Relaxed structures from a DFT study of interstitial Ru in AlAs (F-43m)

They can include metastable forms and reference structures, such as a clean host or a free molecule. Learned potentials proposed many of the starting structures, and made any amorphous part.

A periodic cell (Al27As27Ru, charge -1, net moment 1 μB), relaxed in r2SCAN with forces of up to 0.11 eV/Å left:
55
Lattice="-8.5181 0 8.5181 0 8.5181 8.5181 -8.5181 8.5181 0" pbc="T T T"
Al -2.813 0.061 2.838
Al -2.805 5.62 2.837
Al -5.715 8.294 2.806
As -4.245 4.235 4.276
As -7.152 6.995 4.286
As -9.891 9.965 4.272
Al -5.685 0.061 5.706
Al -5.686 5.621 5.713
Al -11.303 5.841 5.743
Al -2.783 8.304 5.737
Al -8.457 8.546 5.686
Al -11.326 11.354 5.709
As -7.011 10.004 7.038
As -7.116 4.212 7.136
As -12.765 9.965 7.141
As -9.904 12.767 7.131
As -4.26 7 7.174
As -9.878 7.188 7.16
Al -8.505 5.676 8.532
Al -5.66 8.547 8.485
Al -8.505 11.309 8.534
Al -8.509 16.995 8.529
Al -11.354 8.546 8.578
Al -14.194 11.342 8.587
Al -11.351 14.126 8.599
As -9.896 4.213 9.928
As -12.748 6.996 9.89
As -7.134 7.189 9.905
As -4.249 9.967 9.921
As -7.108 12.767 9.934
As -15.584 9.854 9.97
As -10.003 10.002 10.026
As -12.812 12.781 10.012
As -9.942 15.609 9.962
Al -5.712 5.834 11.319
Al -8.555 8.547 11.378
Al -16.96 11.344 11.365
Al -5.682 11.356 11.358
Al -8.581 14.128 11.376
Al -11.57 11.244 11.584
As -15.53 12.783 12.747
As -9.862 6.999 12.781
As -12.77 9.498 12.786
As -7.122 9.969 12.79
As -10.006 12.788 12.83
Ru -12.766 13.06 12.791
As -12.77 15.778 12.787
Al -13.964 11.244 13.995
Al -8.574 11.35 14.212
Al -16.95 14.127 14.205
As -9.951 9.861 15.608
As -12.725 12.787 15.564
As -15.592 15.609 15.618
Al -11.341 11.349 16.993
Al -14.18 14.13 16.983

A periodic cell (Al64As64Ru, charge -2), relaxed in r2SCAN:
129
Lattice="-11.3574 0 11.3574 0 11.3574 11.3574 -11.3574 11.3574 0" pbc="T T T"
Al -0.041 0.046 0.038
Al -5.63 5.63 0.05
Al -2.841 0.007 2.838
Al -5.687 2.847 2.841
As -4.26 4.27 4.256
As -7.102 7.109 4.252
As -9.941 9.948 4.253
As -12.778 12.788 4.26
Al -5.638 0.047 5.637
Al -0.05 5.63 5.631
Al -2.843 2.847 5.683
Al -5.68 5.691 5.678
Al -8.521 8.527 5.674
Al -11.357 11.365 5.682
As -7.099 4.267 7.098
As -9.941 7.106 7.097
As -4.255 7.109 7.101
As -12.786 9.948 7.098
As -7.099 9.949 7.097
As -15.608 12.797 7.099
As -9.939 12.795 7.099
As -12.793 15.61 7.103
Al -8.52 5.684 8.519
Al -11.364 8.528 8.517
Al -5.676 8.527 8.519
Al -14.219 11.353 8.531
Al -8.52 11.371 8.517
Al -17.046 14.191 8.528
Al -11.343 14.226 8.534
Al -14.176 17.061 8.531
As -9.942 4.268 9.94
As -12.788 7.111 9.935
As -7.099 7.107 9.939
As -15.659 9.925 9.907
As -9.941 9.949 9.938
As -4.257 9.949 9.938
As -18.47 12.767 9.928
As -12.78 12.787 9.934
As -7.103 12.796 9.935
As -15.615 15.628 9.936
As -9.915 15.67 9.91
As -12.744 18.487 9.926
Al -14.223 8.541 11.34
Al -17.048 11.348 11.344
Al -8.537 14.228 11.339
Al -11.346 17.051 11.344
Al -14.182 19.874 11.347
Al -14.197 2.848 11.352
Al -11.361 5.694 11.357
Al -8.52 8.528 11.362
Al -11.366 11.37 11.364
Al -5.685 11.367 11.354
Al -19.869 14.193 11.35
Al -14.198 14.203 11.363
Al -17.033 17.04 11.363
As -18.484 9.93 12.741
As -9.928 18.487 12.741
As -12.781 4.271 12.778
As -15.607 7.109 12.788
As -9.939 7.111 12.784
As -12.783 9.944 12.779
As -7.101 9.949 12.783
As -21.297 12.796 12.786
As -15.626 12.778 12.769
As -9.938 12.789 12.777
As -4.263 12.789 12.775
As -18.461 15.629 12.781
As -12.774 15.631 12.771
As -7.106 15.61 12.791
As -15.618 18.469 12.778
As -12.789 21.304 12.787
Al -11.355 2.847 14.194
Al -14.199 5.698 14.197
Al -17.054 8.54 14.175
Al -11.344 8.541 14.22
Al -19.865 11.354 14.179
Al -14.198 11.372 14.197
Al -8.534 11.354 14.216
Al -17.032 14.204 14.196
Al -11.366 14.204 14.197
Al -14.199 17.039 14.196
Al -19.865 17.063 14.22
Al -8.533 17.061 14.174
Al -17.051 19.874 14.215
Al -11.348 19.872 14.179
As -12.79 7.108 15.607
As -15.615 9.943 15.614
As -18.461 12.788 15.615
As -12.771 12.779 15.625
As -7.101 12.796 15.607
As -21.293 15.611 15.602
As -15.624 15.631 15.621
As -9.937 15.627 15.613
As -12.78 18.469 15.616
As -15.607 21.304 15.604
As -9.912 9.927 15.654
As -18.472 18.488 15.653
Al -11.346 11.349 17.048
Al -17.032 11.37 17.029
Al -14.199 14.205 17.03
Al -8.529 14.191 17.046
Al -11.365 17.039 17.031
Al -17.051 17.053 17.048
Al -14.218 19.872 17.048
Al -14.176 8.539 17.053
Al -19.862 14.226 17.052
Al -19.868 19.874 17.179
As -21.424 18.391 18.337
As -18.39 21.431 18.375
As -12.745 9.93 18.483
As -15.62 12.789 18.458
As -9.929 12.768 18.47
As -12.784 15.63 18.458
As -18.484 15.669 18.478
As -15.658 18.491 18.469
Al -14.182 11.356 19.863
Al -17.057 14.229 19.859
Al -11.353 14.194 19.867
Al -14.224 17.064 19.861
Al -19.876 17.209 19.871
Ru -19.853 19.796 19.863
Al -22.582 19.876 19.882
Al -17.191 19.873 19.867
Al -19.877 22.633 19.877
As -12.789 12.797 21.295
As -15.605 15.611 21.289
As -18.343 18.379 21.422
As -21.37 21.414 21.367
Al -19.881 19.874 22.578

A periodic cell (Al64As64Ru, charge -1, net moment 1 μB), relaxed in r2SCAN with forces of up to 0.15 eV/Å left:
129
Lattice="-11.3574 0 11.3574 0 11.3574 11.3574 -11.3574 11.3574 0" pbc="T T T"
Al -0.023 0.035 0.021
Al -8.54 8.526 0.014
Al -2.818 0.007 2.817
Al -5.679 2.868 2.814
Al -5.691 8.524 2.834
Al -8.52 11.356 2.839
As -4.255 4.271 4.252
As -7.102 7.096 4.258
As -9.943 9.937 4.26
As -12.771 12.785 4.258
Al -5.561 0.111 5.561
Al -2.815 2.868 5.677
Al -5.683 5.675 5.682
Al -8.522 8.514 5.679
Al -2.837 8.523 5.689
Al -11.359 11.357 5.683
Al -5.682 11.358 5.681
Al -8.517 14.207 5.689
As -7.1 4.248 7.1
As -9.94 7.093 7.099
As -4.26 7.095 7.101
As -12.783 9.937 7.099
As -7.101 9.935 7.101
As -15.577 12.815 7.096
As -9.94 12.781 7.102
As -12.763 15.633 7.102
Al -8.517 5.67 8.518
Al -11.36 8.516 8.517
Al -5.68 8.514 8.522
Al -0.027 8.52 8.54
Al -14.22 11.335 8.524
Al -8.521 11.357 8.522
Al -2.842 11.355 8.519
Al -17.06 14.163 8.524
Al -11.355 14.202 8.53
Al -5.691 14.209 8.515
Al -14.202 17.029 8.529
As -9.936 4.252 9.938
As -12.781 7.099 9.935
As -7.098 7.093 9.942
As -15.662 9.9 9.902
As -9.94 9.937 9.941
As -4.261 9.937 9.944
As -18.487 12.728 9.918
As -12.788 12.77 9.932
As -7.102 12.782 9.94
As -15.627 15.595 9.935
As -9.932 15.629 9.929
As -12.8 18.442 9.961
Al -14.208 8.535 11.338
Al -17.041 11.341 11.334
Al -19.863 14.176 11.344
Al -14.195 2.846 11.351
Al -16.987 5.668 11.38
Al -11.352 5.682 11.353
Al -8.516 8.516 11.362
Al -11.359 11.364 11.361
Al -5.684 11.357 11.36
Al -14.202 14.184 11.364
Al -8.531 14.203 11.354
Al -17.031 17.026 11.36
Al -11.361 17.024 11.362
Al -14.206 19.866 11.37
As -12.776 4.267 12.774
As -15.604 7.115 12.783
As -9.934 7.098 12.782
As -18.462 9.947 12.775
As -12.772 9.938 12.776
As -7.098 9.936 12.785
As -21.294 12.787 12.783
As -15.624 12.76 12.774
As -9.93 12.77 12.79
As -4.259 12.786 12.769
As -18.455 15.609 12.774
As -12.78 15.605 12.783
As -7.103 15.634 12.761
As -9.96 18.447 12.794
As -15.629 18.452 12.793
As -12.773 21.293 12.773
Al -11.354 2.845 14.195
Al -14.194 5.69 14.192
Al -11.335 8.534 14.212
Al -8.524 11.333 14.224
Al -14.195 11.353 14.198
Al -17.034 14.188 14.195
Al -11.362 14.183 14.205
Al -19.86 17.043 14.204
Al -14.2 17.025 14.203
Al -8.53 17.032 14.199
Al -17.053 19.866 14.217
Al -11.369 19.866 14.204
As -12.786 7.114 15.603
As -15.622 9.936 15.619
As -18.463 12.78 15.623
As -12.771 12.759 15.628
As -7.095 12.815 15.577
As -21.289 15.617 15.607
As -15.619 15.607 15.621
As -9.933 15.596 15.627
As -18.47 18.463 15.647
As -12.791 18.453 15.629
As -15.576 21.293 15.576
As -9.899 9.897 15.668
Al -11.382 5.669 16.987
Al -11.33 11.34 17.045
Al -14.193 14.188 17.037
Al -17.036 17.042 17.039
Al -11.358 17.026 17.031
Al -8.524 14.162 17.061
Al -14.215 19.867 17.053
Al -19.797 19.886 17.174
As -18.299 21.486 18.296
As -12.78 9.947 18.459
As -9.914 12.725 18.492
As -15.624 12.78 18.462
As -18.46 15.634 18.457
As -12.77 15.609 18.456
As -21.422 18.409 18.47
As -15.644 18.465 18.472
Ru -19.725 19.894 19.747
Al -17.166 19.896 19.798
Al -11.34 14.175 19.865
Al -14.201 17.043 19.86
Al -19.863 17.088 19.857
Al -19.844 22.556 19.856
As -12.784 12.787 21.292
As -15.607 15.617 21.287
As -18.476 18.4 21.419
As -21.383 21.291 21.371

A periodic cell (Al64As64Ru, charge +1, net moment 1 μB), relaxed in r2SCAN:
129
Lattice="-11.3574 0 11.3574 0 11.3574 11.3574 -11.3574 11.3574 0" pbc="T T T"
Al -2.834 2.832 0.007
Al -2.833 0.025 2.832
Al -0.005 2.832 2.832
Al -5.673 2.87 2.827
Al -8.517 5.694 2.833
Al -8.525 11.34 2.828
As -4.256 4.279 4.258
As -7.098 7.105 4.255
As -9.942 9.929 4.257
As -12.776 12.786 4.265
Al -5.662 0.073 5.662
Al -8.522 2.873 5.675
Al -2.823 2.87 5.675
Al -11.369 5.694 5.681
Al -5.677 5.693 5.679
Al -8.52 8.515 5.679
Al -11.371 11.34 5.671
Al -5.675 11.336 5.676
Al -8.534 14.139 5.662
As -7.098 4.28 7.098
As -9.946 7.106 7.098
As -4.251 7.105 7.098
As -12.801 9.924 7.095
As -7.098 9.93 7.098
As -15.602 12.818 7.104
As -9.951 12.75 7.102
As -12.751 15.645 7.098
Al -8.535 0.073 8.534
Al -11.373 2.87 8.522
Al -5.675 2.872 8.521
Al -8.52 5.693 8.518
Al -2.828 5.693 8.516
Al -11.37 8.514 8.516
Al -5.677 8.515 8.518
Al -17.016 8.642 8.543
Al -8.522 11.336 8.521
Al -2.826 11.34 8.526
Al -14.188 11.38 8.506
Al -5.662 14.139 8.535
Al -11.367 14.181 8.507
Al -8.543 16.92 8.548
As -9.941 4.279 9.938
As -12.797 7.097 9.93
As -7.099 7.105 9.942
As -9.944 9.924 9.941
As -4.255 9.929 9.94
As -12.778 12.782 9.943
As -15.609 15.642 9.943
As -12.756 18.467 9.932
As -15.594 9.982 9.962
As -7.103 12.75 9.95
As -18.45 12.817 9.951
As -9.96 15.575 9.964
Al -11.364 0.025 11.364
Al -8.523 2.87 11.37
Al -11.363 5.683 11.36
Al -5.68 5.693 11.364
Al -14.193 8.518 11.362
Al -8.517 8.514 11.365
Al -5.671 11.34 11.368
Al -17.049 11.381 11.368
Al -11.355 11.354 11.354
Al -14.199 14.207 11.354
Al -8.504 14.18 11.37
Al -11.36 17.04 11.362
Al -14.189 19.882 11.363
As -12.777 4.261 12.777
As -15.622 7.098 12.762
As -9.933 7.098 12.792
As -18.458 9.925 12.757
As -12.777 9.941 12.777
As -7.096 9.925 12.796
As -21.287 12.786 12.778
As -15.61 12.782 12.776
As -9.944 12.782 12.778
As -4.268 12.786 12.776
As -18.455 15.643 12.798
As -12.777 15.622 12.777
As -7.099 15.643 12.756
As -15.621 18.466 12.793
As -9.933 18.467 12.761
As -12.777 21.312 12.777
Al -14.191 5.683 14.194
Al -17.037 8.513 14.189
Al -11.361 8.518 14.192
Al -14.199 11.354 14.2
Al -8.505 11.381 14.186
Al -17.049 14.18 14.185
Al -11.355 14.207 14.2
Al -19.892 17.029 14.232
Al -14.194 17.04 14.192
Al -17.017 19.899 14.231
Al -11.365 19.883 14.191
As -12.757 7.097 15.624
As -15.61 9.924 15.612
As -9.96 9.982 15.592
As -18.451 12.75 15.604
As -12.776 12.782 15.611
As -7.105 12.818 15.603
As -21.288 15.588 15.619
As -15.593 15.575 15.591
As -9.945 15.643 15.611
As -12.798 18.468 15.622
As -15.623 21.344 15.618
As -18.447 18.458 15.678
Al -14.185 8.514 17.038
Al -8.538 8.641 17.011
Al -11.367 11.38 17.049
Al -14.186 14.181 17.048
Al -17.011 16.92 17.006
Al -22.671 17.029 17.019
Al -14.238 19.901 17.015
As -9.953 12.818 18.449
As -15.688 18.46 18.445
As -12.753 9.924 18.459
As -15.603 12.75 18.452
As -18.456 15.53 18.456
As -12.803 15.645 18.456
As -21.224 18.458 18.466
Ru -18.457 18.476 18.454
As -18.456 21.399 18.455
Al -14.241 17.029 19.892
Al -22.673 19.9 19.896
As -18.465 18.46 21.232
As -12.778 12.786 21.289
As -15.623 15.588 21.293
As -21.29 21.343 21.293
Al -17.021 17.03 22.679
Al -19.895 19.899 22.68

A periodic cell (Al27As27Ru, charge +2), relaxed in HSE06 with forces of up to 0.10 eV/Å left:
55
Lattice="-8.5181 0 8.5181 0 8.5181 8.5181 -8.5181 8.5181 0" pbc="T T T"
Al -8.508 8.514 0.013
Al -11.325 8.496 2.831
Al -5.691 8.517 2.83
Al -8.497 11.324 2.837
Al -5.661 2.83 2.859
Al -2.835 5.652 2.861
As -4.247 4.243 4.273
As -7.077 7.075 4.265
As -9.93 9.928 4.274
Al -5.659 5.652 5.686
Al -14.207 8.496 5.713
Al -8.508 8.49 5.658
Al -2.809 8.521 5.711
Al -11.351 11.347 5.687
Al -8.494 14.206 5.717
Al -11.271 5.742 5.769
Al -5.754 11.251 5.78
As -7.081 4.236 7.102
As -4.237 7.077 7.1
As -12.765 9.928 7.108
As -9.929 12.765 7.109
As -9.88 7.117 7.16
As -7.134 9.862 7.161
Al -8.505 5.615 8.533
Al -11.381 8.491 8.531
Al -5.629 8.492 8.533
Al -14.202 11.324 8.54
Al -2.815 11.324 8.52
Al -8.506 11.363 8.533
Al -11.322 14.206 8.543
Al -5.696 14.209 8.518
As -7.131 7.12 9.906
As -15.613 9.925 9.943
As -9.878 9.862 9.903
As -9.919 15.621 9.939
As -9.936 4.236 9.958
As -12.775 7.075 9.962
As -4.248 9.93 9.957
As -12.747 12.75 10.012
As -7.084 12.767 9.955
Al -5.741 5.74 11.296
Al -11.259 11.251 11.283
Al -8.521 14.209 11.343
Al -8.505 8.492 11.408
As -9.937 7.077 12.8
As -7.083 9.929 12.791
As -12.77 9.992 12.787
As -15.543 12.751 12.809
Ru -12.769 12.783 12.787
As -9.991 12.758 12.772
As -12.764 15.551 12.792
Al -8.52 11.325 14.223
As -9.92 9.925 15.636
As -12.784 12.757 15.568
As -15.618 15.621 15.638

A periodic cell (Al27As27Ru, charge +1, net moment 1 μB), relaxed in HSE06:
55
Lattice="-8.5181 0 8.5181 0 8.5181 8.5181 -8.5181 8.5181 0" pbc="T T T"
Al -8.508 8.51 0.013
Al -2.811 0.059 2.837
Al -5.676 2.845 2.85
Al -5.685 8.435 2.836
Al -2.82 5.638 2.851
As -4.248 4.242 4.273
As -7.111 7.042 4.269
As -9.898 9.967 4.274
Al -5.685 0.058 5.708
Al -5.675 5.638 5.695
Al -11.334 5.783 5.714
Al -2.81 8.433 5.709
Al -8.511 8.494 5.664
Al -5.692 11.207 5.728
Al -11.338 11.362 5.696
As -7.095 4.221 7.112
As -4.249 7.041 7.13
As -9.899 7.111 7.142
As -7.117 9.872 7.145
As -12.762 9.967 7.133
As -9.913 12.776 7.119
Al -8.507 5.631 8.531
Al -11.377 8.494 8.528
Al -5.636 8.495 8.537
Al -8.505 11.348 8.533
Al -14.199 11.343 8.574
Al -11.323 14.187 8.57
As -12.765 7.04 9.934
As -7.115 7.111 9.921
As -9.896 9.871 9.92
As -4.251 9.969 9.93
As -7.099 12.78 9.945
As -9.919 4.221 9.951
As -15.593 9.895 9.959
As -12.745 12.756 10.023
As -9.938 15.643 9.955
Al -5.682 5.78 11.347
Al -11.322 11.207 11.335
Al -8.559 14.19 11.346
Al -8.502 8.495 11.4
Al -16.969 11.343 11.359
As -9.901 7.041 12.794
As -12.766 9.826 12.791
As -7.115 9.969 12.791
As -15.516 12.754 12.815
Ru -12.769 12.781 12.787
As -10.018 12.759 12.766
As -12.768 15.707 12.788
Al -8.564 11.346 14.22
Al -16.973 14.188 14.235
As -9.94 9.897 15.62
As -12.787 12.758 15.556
As -15.596 15.644 15.624
Al -11.333 11.345 17.006
Al -14.209 14.189 17.009

A periodic cell (Al27As27Ru, net moment 2 μB), relaxed in HSE06:
55
Lattice="-8.5181 0 8.5181 0 8.5181 8.5181 -8.5181 8.5181 0" pbc="T T T"
Al -0.001 0.002 0.001
Al -2.841 5.673 2.843
Al -5.682 8.521 2.839
Al -8.51 11.351 2.843
As -4.259 4.255 4.261
As -7.096 7.093 4.252
As -9.94 9.94 4.256
Al -11.323 5.715 5.716
Al -5.677 5.674 5.679
Al -8.518 8.51 5.663
Al -2.837 8.52 5.683
Al -5.716 11.317 5.719
Al -11.356 11.355 5.683
Al -8.51 14.196 5.687
As -7.092 4.247 7.094
As -9.914 7.115 7.125
As -4.25 7.093 7.097
As -12.782 9.94 7.098
As -7.118 9.91 7.122
As -9.936 12.782 7.101
Al -8.517 5.649 8.521
Al -11.376 8.51 8.521
Al -5.659 8.51 8.522
Al -14.196 11.351 8.526
Al -8.517 11.366 8.521
Al -2.84 11.352 8.515
Al -11.35 14.196 8.527
Al -5.685 14.197 8.514
As -9.943 4.247 9.947
As -12.787 7.093 9.944
As -7.121 7.115 9.917
As -15.618 9.938 9.938
As -9.917 9.91 9.921
As -4.252 9.94 9.944
As -12.778 12.782 9.926
As -7.099 12.784 9.941
As -9.936 15.623 9.936
Al -5.712 5.714 11.325
Al -11.32 11.317 11.321
Al -8.517 8.51 11.379
Al -5.68 11.355 11.358
Al -8.528 14.197 11.354
Al -11.354 17.029 11.358
As -9.941 7.093 12.789
As -12.778 9.926 12.779
As -7.096 9.941 12.786
As -15.628 12.782 12.779
Ru -12.779 12.795 12.777
As -9.928 12.782 12.779
As -12.778 15.633 12.779
Al -8.525 11.352 14.198
Al -14.199 17.03 14.202
As -9.939 9.939 15.619
As -12.778 12.783 15.631
As -15.619 15.623 15.621

A periodic cell (Al27As27Ru, charge -1, net moment 1 μB), relaxed in HSE06 with forces of up to 0.14 eV/Å left:
55
Lattice="-8.5181 0 8.5181 0 8.5181 8.5181 -8.5181 8.5181 0" pbc="T T T"
Al -2.71 0.102 2.711
Al -5.667 8.507 2.846
As -4.248 4.239 4.252
As -7.094 7.08 4.254
As -9.884 9.96 4.255
Al -5.67 5.656 5.675
Al -8.516 8.488 5.69
Al -2.844 8.509 5.666
Al -11.369 11.312 5.683
Al -8.543 14.18 5.703
As -7.093 4.243 7.095
As -9.968 7.045 7.051
As -4.248 7.081 7.097
As -12.796 9.868 7.073
As -7.088 9.921 7.094
As -9.96 12.738 7.112
Al -8.509 0.028 8.509
Al -11.314 2.836 8.506
Al -8.495 5.702 8.505
Al -11.343 8.483 8.493
Al -5.687 8.482 8.523
Al -14.158 11.342 8.498
Al -8.517 11.322 8.522
Al -11.365 14.163 8.531
Al -5.703 14.189 8.532
As -9.921 4.272 9.917
As -12.779 7.095 9.931
As -15.584 9.938 9.924
As -9.924 9.891 9.935
As -4.254 9.959 9.887
As -9.89 15.594 9.894
As -7.044 7.042 9.983
As -7.105 12.742 9.958
As -12.781 12.764 9.968
Al -8.506 2.836 11.308
Al -11.355 5.671 11.35
Al -11.334 11.337 11.345
Al -8.485 8.482 11.357
Al -5.679 11.315 11.372
Al -8.524 14.163 11.367
Al -14.097 14.196 11.492
As -12.607 15.806 12.605
As -9.937 7.09 12.776
As -12.774 9.949 12.773
As -7.06 9.866 12.805
As -15.715 12.738 12.798
As -9.958 12.769 12.791
Ru -14.034 14.227 14.053
Al -11.478 14.211 14.102
Al -8.492 11.338 14.162
Al -14.189 11.382 14.181
Al -14.147 16.866 14.164
As -9.926 9.939 15.587
As -12.808 12.734 15.709
As -15.68 15.605 15.667

A periodic cell (Al27As27Ru, charge -2), relaxed in HSE06:
55
Lattice="-8.5181 0 8.5181 0 8.5181 8.5181 -8.5181 8.5181 0" pbc="T T T"
Al -0.017 0.003 0.018
Al -2.79 2.772 0.027
Al -11.307 8.519 2.799
Al -8.538 11.285 2.8
As -4.239 4.244 4.242
As -7.084 7.091 4.249
As -9.927 9.912 4.267
Al -5.665 5.66 5.671
Al -8.5 8.501 5.704
Al -11.337 11.345 5.691
As -7.095 4.248 7.099
As -9.965 7.06 7.058
As -4.248 7.095 7.091
As -12.772 9.908 7.085
As -7.058 9.97 7.057
As -9.889 12.781 7.08
Al -8.516 5.692 8.517
Al -11.344 8.487 8.507
Al -5.7 8.509 8.506
Al -14.164 11.348 8.518
Al -8.497 11.334 8.505
Al -11.351 14.157 8.504
As -9.922 4.236 9.931
As -12.789 7.064 9.898
As -15.59 9.913 9.925
As -9.924 9.917 9.929
As -4.254 9.912 9.933
As -7.075 12.782 9.896
As -9.922 15.577 9.925
As -7.057 7.063 9.962
As -12.777 12.785 9.965
Al -11.334 5.687 11.342
Al -5.685 11.341 11.341
Al -14.151 8.505 11.353
Al -8.5 8.489 11.35
Al -11.35 11.338 11.351
Al -8.502 14.155 11.355
Al -14.168 14.171 11.491
As -15.728 12.72 12.65
As -12.716 15.737 12.698
As -9.894 7.069 12.796
As -7.081 9.91 12.78
As -12.794 9.972 12.793
As -9.968 12.787 12.78
Al -11.354 8.509 14.155
Al -8.517 11.352 14.166
Al -14.185 11.523 14.181
Ru -14.159 14.1 14.172
Al -16.892 14.174 14.201
Al -11.501 14.173 14.17
Al -14.184 16.946 14.191
As -9.922 9.916 15.593
As -12.658 12.703 15.726
As -15.662 15.713 15.666
Al -14.192 14.171 16.893

A periodic cell (Al27As27Ru, charge +4, net moment 2 μB), relaxed in HSE06:
55
Lattice="-8.5181 0 8.5181 0 8.5181 8.5181 -8.5181 8.5181 0" pbc="T T T"
Al -0.123 0.158 0.1
Al -2.779 2.825 0.074
Al -5.664 5.663 0.174
Al -2.74 0.157 2.721
Al -0.089 2.783 2.75
Al -5.67 2.846 2.886
Al -8.483 5.677 2.878
Al -2.861 5.668 2.875
Al -5.68 8.486 2.873
As -4.269 4.263 4.274
As -7.085 7.087 4.275
As -9.923 9.947 4.325
Al -5.69 0.077 5.675
Al -8.481 2.847 5.689
Al -2.879 2.854 5.677
Al -11.192 5.663 5.699
Al -5.68 5.67 5.684
Al -0.161 5.694 5.668
Al -8.486 8.484 5.684
Al -2.876 8.503 5.686
Al -5.668 11.221 5.694
As -7.092 4.261 7.092
As -9.914 7.119 7.132
As -4.273 7.093 7.086
As -12.768 9.911 7.113
As -7.124 9.925 7.119
As -9.956 12.746 7.124
Al -5.686 2.853 8.481
Al -8.489 5.67 8.498
Al -2.876 5.686 8.486
Al -11.347 8.514 8.534
Al -5.674 8.501 8.486
Al -8.524 11.343 8.531
As -9.934 4.316 9.944
As -7.128 7.138 9.912
As -9.945 9.94 9.932
As -4.312 9.963 9.916
As -12.759 12.744 9.924
As -9.937 15.556 9.941
As -12.747 7.117 9.969
As -15.559 9.946 9.953
As -7.119 12.731 9.973
Al -5.694 5.695 11.194
Al -8.541 8.527 11.34
Al -11.349 11.341 11.352
As -12.679 15.531 12.732
As -9.966 7.135 12.755
As -12.762 9.927 12.754
As -7.117 9.913 12.763
As -9.91 12.733 12.756
As -15.587 12.758 12.814
Ru -14.233 14.327 14.162
As -9.969 9.97 15.568
As -12.808 12.768 15.585
As -15.662 15.529 15.723

A periodic cell (Al27As27Ru, charge +4, net moment 4 μB), relaxed in HSE06 with forces of up to 0.10 eV/Å left:
55
Lattice="-8.5181 0 8.5181 0 8.5181 8.5181 -8.5181 8.5181 0" pbc="T T T"
Al -0.103 0.138 0.102
Al -2.771 2.784 0.075
Al -5.669 5.676 0.141
Al -2.742 0.138 2.74
Al -0.076 2.789 2.767
Al -5.674 2.863 2.863
Al -8.489 5.682 2.874
Al -2.862 5.667 2.864
Al -5.687 8.491 2.868
As -4.265 4.256 4.27
As -7.085 7.084 4.276
As -9.924 9.943 4.308
Al -5.681 0.15 5.68
Al -8.5 2.862 5.684
Al -2.861 2.859 5.68
Al -11.223 5.677 5.692
Al -5.679 5.663 5.685
Al -0.134 5.688 5.681
Al -8.493 8.489 5.677
Al -2.864 8.491 5.684
Al -5.676 11.21 5.687
As -7.095 4.253 7.097
As -9.921 7.117 7.125
As -4.272 7.088 7.086
As -12.753 9.932 7.128
As -7.123 9.915 7.126
As -9.948 12.75 7.122
Al -5.682 2.86 8.5
Al -8.497 5.67 8.498
Al -2.872 5.684 8.489
Al -11.342 8.515 8.54
Al -5.676 8.489 8.496
Al -8.527 11.343 8.531
As -9.942 4.295 9.935
As -7.126 7.116 9.92
As -9.934 9.932 9.943
As -4.307 9.945 9.923
As -12.759 12.75 9.933
As -9.94 15.556 9.94
As -12.756 7.116 9.962
As -15.575 9.945 9.956
As -7.122 12.752 9.952
Al -5.681 5.69 11.225
Al -8.531 8.515 11.351
Al -11.349 11.341 11.351
As -12.735 15.616 12.744
As -9.96 7.112 12.755
As -12.756 9.917 12.756
As -7.123 9.943 12.753
As -15.615 12.729 12.783
As -9.931 12.751 12.756
Ru -14.211 14.256 14.188
As -9.956 9.947 15.572
As -12.785 12.745 15.611
As -15.654 15.616 15.663

A periodic cell (Al27As27Ru, charge +3, net moment 3 μB), relaxed in HSE06:
55
Lattice="-8.5181 0 8.5181 0 8.5181 8.5181 -8.5181 8.5181 0" pbc="T T T"
Al -2.816 2.843 0.029
Al -0.101 0.179 0.101
Al -5.669 5.651 0.103
Al -2.74 0.18 2.741
Al -5.677 2.855 2.862
Al -8.498 5.677 2.867
Al -2.858 5.664 2.856
Al -5.682 8.473 2.854
As -4.266 4.258 4.267
As -7.091 7.081 4.271
As -9.899 9.971 4.312
Al -5.683 0.125 5.682
Al -8.501 2.856 5.684
Al -2.859 2.86 5.679
Al -11.261 5.653 5.695
Al -5.68 5.663 5.683
Al -0.095 5.667 5.675
Al -8.508 8.473 5.682
Al -2.852 8.471 5.683
Al -5.672 11.158 5.691
As -7.096 4.258 7.096
As -9.937 7.096 7.117
As -4.266 7.078 7.095
As -12.761 9.93 7.12
As -7.129 9.876 7.134
As -9.94 12.746 7.126
Al -5.682 2.86 8.502
Al -8.506 5.665 8.504
Al -2.859 5.677 8.501
Al -11.351 8.502 8.531
Al -5.677 8.47 8.51
Al -8.521 11.322 8.53
As -9.946 4.289 9.933
As -12.765 7.095 9.944
As -7.116 7.093 9.935
As -9.939 9.918 9.941
As -4.308 9.967 9.901
As -12.755 12.747 9.938
As -9.937 15.586 9.941
As -15.569 9.969 9.979
As -7.125 12.747 9.953
Al -8.555 2.849 11.322
Al -5.686 5.667 11.266
Al -8.529 8.501 11.351
Al -11.353 11.323 11.358
As -12.657 15.613 12.679
As -9.945 7.093 12.762
As -12.748 9.877 12.751
As -7.12 9.932 12.758
As -9.931 12.747 12.756
As -15.543 12.713 12.856
Ru -14.228 14.514 14.165
As -12.854 12.741 15.545
As -9.979 9.968 15.57
As -15.717 15.609 15.74
